Computed values

According to PET-OMat-S (machine-learned potential), In2O3 (C2/m) has a volume of 13.8 A^3/atom. When In2O3 (R-3c) is measured, the volume is 12.61 Å³/atom (diffraction). At the PBEsol level, Na4GeO3 (Cc) shows a volume of 15.3 A^3/atom. According to PET-OMat-S (machine-learned potential), AlB2-type ScB2 has a volume of 10.1 A^3/atom. Experiment gives it a volume of 10.08 Å³/atom (diffraction). At the PET-OMAD-S+D3(BJ) (machine-learned potential) level, cubic ZnSe shows a volume of 21.7 A^3/atom. Measurements on it find a volume of 22.76 Å³/atom (diffraction).